rhombohedral Ge<sub>3</sub>Si<sub>11</sub> (R3m), +1% uniaxial strain along [0001]
functional: Tersoff (force field)
average volume per atom: 20.7 Å^3/atom

brannerite-type thorium titanate, +3% uniaxial strain along [001]
functional: PBEsol
average volume per atom: 12.9 Å^3/atom
experimental value: unstrained ThTi2O6 (C2/m): volume = 12.86 Å³/atom (diffraction)